Computed values

Cr2Rh3Zn(101) slab in P4/mmm, thickness t = 5.7 Å
functional: HSE12s
theoretical band-gap energy: 0.00 eV

AgGeSiP3 in P1
functional: hybrid DFT (HSE06)
remark: doubtful
theoretical band-gap energy: 0.41 eV

IrNi(001) slab in I4_1/amd, thickness t = 11.2 Å
functional: DFT (r2SCAN)
theoretical band-gap energy: 0.00 eV

CsClF6(11-20) slab in R-3m, thickness t = 14.3 Å
functional: hybrid DFT (HSE06)
theoretical band-gap energy: 4.10 eV

MoCrAs4 in Cm
functional: HSEsol
theoretical band-gap energy: 0.00 eV

BiAlTe3 in P21/m, (110) surface, 11.1 Å film
functional: DFT (LDA)
theoretical band-gap energy: 1.15 eV

Sr2Ag2ZrS5(010) slab in C2/m, thickness t = 5.8 Å
functional: optB88-vdW
remark: doubtful: the gap is so narrow that the bands may be crossed or inverted
theoretical band-gap energy: 0.09 eV

HfS2 in R-3m, 2D sheet, thickness of 3 layers
functional: rVV10
theoretical band-gap energy: 1.12 eV
measured: bulk HfS2 (CdI2-type layered hexagonal, P-3m1): band gap = 2.01 eV (single crystal, 300 K, optical absorption)

Ti2Ru3Ga in P-3m1, (10-10) surface, 7.4 Å film
functional: hybrid DFT (HSE06)
theoretical band-gap energy: 0.00 eV

InSbSe2 in R-3m
functional: HSE12s
theoretical band-gap energy: 0.00 eV

MgGa2GeO6(110) slab in C2/c, thickness t = 12.9 Å
functional: DFT (PBEsol)
theoretical band-gap energy: 2.23 eV

Hf3RhCo2(101) slab in P4/mmm, thickness t = 11.9 Å
functional: hybrid DFT (HSE06)
theoretical band-gap energy: 0.00 eV

LaYCo2(010) slab in Amm2, thickness t = 8.0 Å
functional: DFT (r2SCAN)
theoretical band-gap energy: 0.00 eV

Sc5MoN6(010) slab in C2/m, thickness t = 14.0 Å
functional: hybrid DFT (HSE06)
theoretical band-gap energy: 0.00 eV

Ta4FeCo(100) slab in I422, thickness t = 12.1 Å
functional: DFT (r2SCAN)
theoretical band-gap energy: 0.00 eV

H4Al2Si2O9 in P1
functional: DFT (r2SCAN)
theoretical band-gap energy: 5.82 eV

ThZn4 in I4/mmm, (100) surface, 6.3 Å film
functional: hybrid DFT (HSE06)
theoretical band-gap energy: 0.00 eV

Sr2SnS3 in C2/c, (100) surface, 12.6 Å film
functional: hybrid DFT (HSE06)
theoretical band-gap energy: 1.77 eV

Rb2PdO2 in Immm, (010) surface, 12.3 Å film
functional: hybrid DFT (HSE06)
theoretical band-gap energy: 1.63 eV

KTlO in C2/m
functional: HSEsol
theoretical band-gap energy: 1.78 eV

ZrTi2VN4 in R-3m, (11-20) surface, 4.5 Å film
functional: hybrid DFT (HSE06)
theoretical band-gap energy: 0.00 eV

Sc3HfTiN4 in C2/m
functional: hybrid DFT (HSE06)
theoretical band-gap energy: 0.00 eV

TiCoCu2 in Fmmm
functional: DFT (LDA)
theoretical band-gap energy: 0.00 eV

CdHgZn8Se6Te4 in C2
functional: hybrid DFT (HSE06)
theoretical band-gap energy: 1.47 eV

Sc2Pt5Zn in Pbam, (100) surface, 11.1 Å film
functional: r2SCAN+SOC
theoretical band-gap energy: 0.00 eV

ScZrGe4(010) slab in Amm2, thickness t = 5.7 Å
functional: DFT (PBEsol)
theoretical band-gap energy: 0.00 eV

Sc2Ru3Al in Cmmm
functional: hybrid DFT (HSE06)
theoretical band-gap energy: 0.00 eV

TiBi4 in P4/mcc, (100) surface, 13.9 Å film
functional: DFT (r2SCAN)
theoretical band-gap energy: 0.00 eV

HgZn4S3Te2 in R3m
functional: hybrid DFT (HSE06)
theoretical band-gap energy: 0.95 eV

CaSnGeP2 in R3m
functional: hybrid DFT (HSE06)
theoretical band-gap energy: 0.31 eV

YbRu2Si2, (100)-oriented slab, ~8 Å thick, outermost Ru replaced by Au
functional: hybrid DFT (HSE06)
theoretical band-gap energy: 0.00 eV

Zr2TiGeO8 in Imm2, (010) surface, 9.9 Å film
functional: DFT (r2SCAN)
theoretical band-gap energy: 2.23 eV